Task: estimate the r²SCAN+rVV10 result for ordered TiS0.4Se1.2Te0.4 [P3m1] ((0001) plane strained biaxially by -1%).
Answer: electronic density of states near the Fermi level (within about 0.4 eV) 0.369 states/eV per atom, strain energy Es 1.957 meV/atom and average in-plane stress (σxx + σyy)/2 (tensile > 0) -1.413 GPa

Task: estimate the DFT (r2SCAN) result for Pd3AlGa2O6 [C2/m].
Answer: electronic density of states near the Fermi level (within about 0.4 eV) 0.139 states/eV per atom, Γ-point frequency of the computational cell's topmost phonon branch 739.4 1/cm and ΔH_mix relative to PdGaO2 (R-3m) and PdAlO2 (R-3m) 4.248 meV/atom

Task: estimate the hybrid DFT (HSE06) result for ordered Hf0.5Zr0.5V5 [C2/m] ((001) plane strained biaxially by +1.6%).
Answer: electronic density of states near the Fermi level (within about 0.4 eV) 1.133 states/eV per atom and average in-plane stress (σxx + σyy)/2 (tensile > 0) 3.350 GPa

Task: estimate the SOGGA result for CaZn2Ga2 [Fmmm].
Answer: electronic density of states near the Fermi level (within about 0.4 eV) 0.340 states/eV per atom

Q: What does MS0 give for Nb6As5P [P-62m]?
A: The electronic density of states near the Fermi level (within about 0.4 eV) is 0.275 states/eV per atom.

Q: What does optB86b-vdW give for Ti6PdPt [Pm-3]?
A: The electronic density of states near the Fermi level (within about 0.4 eV) is 1.300 states/eV per atom, the Γ-point frequency of the computational cell's topmost phonon branch is 301.8 1/cm and the ΔH_mix relative to Ti3Pt (Pm-3n) and Ti3Pd (Pm-3n) is 1.973 meV/atom.

Q: What does DFT (r2SCAN) give for ScAu4 [C2/m]?
A: The electronic density of states near the Fermi level (within about 0.4 eV) is 0.262 states/eV per atom and the Γ-point frequency of the computational cell's topmost phonon branch is 225.3 1/cm.

Q: What does DFT (PBEsol) give for Ta5WN6 [P-6]?
A: The electronic density of states near the Fermi level (within about 0.4 eV) is 0.282 states/eV per atom, the Hill-averaged shear modulus GH is 169.3 GPa, the E_VRH is 434.1 GPa, the C11 is 519.8 GPa, the C12 is 246.9 GPa and the C13 is 199.1 GPa.

Q: What does DFT (PBEsol) give for LaY2Cd3 [P-3m1]?
A: The electronic density of states near the Fermi level (within about 0.4 eV) is 1.012 states/eV per atom and the ΔH_mix relative to LaCd (Pm-3m) and YCd (Pm-3m) is 19.74 meV/atom.

Q: What does PBEsol+SOC give for L10 FePt [P4/mmm]?
A: The electronic density of states near the Fermi level (within about 0.4 eV) is 0.809 states/eV per atom, the maximum local spin moment is 2.814 μB and the maximum absolute site-resolved orbital moment m_orb is 0.063 μB.
In experiments on it, the ordered moment is 2.8 μB (for Fe, by neutron diffraction, on a bulk sample).

Task: estimate the DFT (r2SCAN) result for ScAl3 (scandium trialuminide) [R-3m].
Answer: electronic density of states near the Fermi level (within about 0.4 eV) 0.313 states/eV per atom, Hill-averaged shear modulus GH 81.07 GPa, E_VRH 189.2 GPa, C11 205.5 GPa, C12 42.19 GPa and C13 38.78 GPa
Experiment gives ScAl3 (Pm-3m) a shear modulus of 68.4 GPa (polycrystal, ultrasonic pulse echo) and a Young's modulus of 164.2 GPa (polycrystal, ultrasonic pulse echo).

Q: What does OFR2 give for La4SnS3 [I4/mmm] (remark: doubtful: the cell isn't fully relaxed)?
A: The electronic density of states near the Fermi level (within about 0.4 eV) is 0.450 states/eV per atom.

Q: What does DFT (r2SCAN) give for NiTe5 [P2/m]?
A: The electronic density of states near the Fermi level (within about 0.4 eV) is 0.434 states/eV per atom and the Γ-point frequency of the computational cell's topmost phonon branch is 210.4 1/cm.

Q: What does DFT (LDA) give for Sc6N3S2O [C2/m]?
A: The electronic density of states near the Fermi level (within about 0.4 eV) is 0.306 states/eV per atom.

Q: What does HISS give for Hf2PbAs3 [P-4m2]?
A: The electronic density of states near the Fermi level (within about 0.4 eV) is 0.346 states/eV per atom.

Q: What does DFT (r2SCAN) give for PrScPt2Zn [F222]?
A: The electronic density of states near the Fermi level (within about 0.4 eV) is 1.009 states/eV per atom, the spin polarisation near the Fermi level is 42.44 % and the maximum local spin moment is 2.114 μB.

Task: estimate the hybrid DFT (HSE06) result for HfNbRuZn [I4/mmm].
Answer: electronic density of states near the Fermi level (within about 0.4 eV) 0.494 states/eV per atom, Hill-averaged shear modulus GH 55.08 GPa, E_VRH 149.0 GPa, Γ-point frequency of the computational cell's topmost phonon branch 220.9 1/cm, ΔH_mix relative to Hf2RuZn (P4/mmm) and Nb2RuZn (P4/mmm) 63.59 meV/atom and Poisson's ratio (Hill) 0.353

Task: estimate the DFT (r2SCAN) result for TiAu3 [R-3m].
Answer: electronic density of states near the Fermi level (within about 0.4 eV) 0.928 states/eV per atom, spin polarisation near the Fermi level 47.08 % and maximum local spin moment 1.462 μB

Task: estimate the r²SCAN+D4 result for BaAlP2O8 [P-3m1].
Answer: electronic density of states near the Fermi level (within about 0.4 eV) 0.496 states/eV per atom

Task: estimate the GAM result for Zr2Ti3VC6 [P4/mmm].
Answer: electronic density of states near the Fermi level (within about 0.4 eV) 0.308 states/eV per atom

Task: estimate the DFT (LDA) result for ZrRu2N3 [P4/mmm].
Answer: electronic density of states near the Fermi level (within about 0.4 eV) 0.969 states/eV per atom, spin polarisation near the Fermi level -0.15 % and maximum local spin moment 0.335 μB

Q: What does r²SCAN+SOC give for ordered Ba2.5Sr0.5Zn [I4/mmm]?
A: The electronic density of states near the Fermi level (within about 0.4 eV) is 1.114 states/eV per atom and the ΔH_mix relative to Sr3Zn (P4/mmm) and Ba3Zn (P4/mmm) is -6.265 meV/atom.

Q: What does rSCAN give for WSi5C6 [P3m1]?
A: The electronic density of states near the Fermi level (within about 0.4 eV) is 0.161 states/eV per atom.

Task: estimate the PBEsol+U result for CdGdNiGe2 [F222].
Answer: electronic density of states near the Fermi level (within about 0.4 eV) 0.294 states/eV per atom, spin polarisation near the Fermi level 2.54 % and maximum local spin moment 6.924 μB

Q: What does rVV10 give for La4AsPBr4 [C2/m]?
A: The electronic density of states near the Fermi level (within about 0.4 eV) is 0.365 states/eV per atom, the Hill-averaged shear modulus GH is 15.06 GPa, the E_VRH is 38.83 GPa, the Γ-point frequency of the computational cell's topmost phonon branch is 256.3 1/cm, the ΔH_mix relative to La2PBr2 (P-3m1) and La2AsBr2 (P-3m1) is 1.157 meV/atom and the Poisson's ratio (Hill) is 0.289.

Q: What does DFT (LDA) give for NbNi3 [Fmmm]?
A: The electronic density of states near the Fermi level (within about 0.4 eV) is 0.500 states/eV per atom.

Task: estimate the PBEsol+SOC result for Pt4Au [I4/m].
Answer: electronic density of states near the Fermi level (within about 0.4 eV) 1.186 states/eV per atom

Task: estimate the WC result for CrS2 (chromium disulfide) [Pa-3].
Answer: electronic density of states near the Fermi level (within about 0.4 eV) 0.288 states/eV per atom, spin polarisation near the Fermi level -35.62 % and maximum local spin moment 2.356 μB

Q: What does DFT (r2SCAN) give for Lu3Ni2O6 [I4/mmm] (cell parameters taken from La3Ni2O6)?
A: The electronic density of states near the Fermi level (within about 0.4 eV) is 0.293 states/eV per atom.

Task: estimate the DFT (LDA) result for Zr2TeSe [Imma].
Answer: electronic density of states near the Fermi level (within about 0.4 eV) 0.669 states/eV per atom

Q: What does DFT (PBEsol) give for ordered BaSrZn0.5Cd0.5 [Amm2]?
A: The electronic density of states near the Fermi level (within about 0.4 eV) is 0.917 states/eV per atom, the Hill-averaged shear modulus GH is 11.74 GPa, the E_VRH is 28.81 GPa, the Γ-point frequency of the computational cell's topmost phonon branch is 107.4 1/cm, the ΔH_mix relative to Ba4ZnCd (Cmmm) and Sr4ZnCd (Cmmm) is -0.473 meV/atom and the Poisson's ratio (Hill) is 0.227.

Q: What does hybrid DFT (HSE06) give for CsCl-type YCu?
A: The electronic density of states near the Fermi level (within about 0.4 eV) is 0.501 states/eV per atom.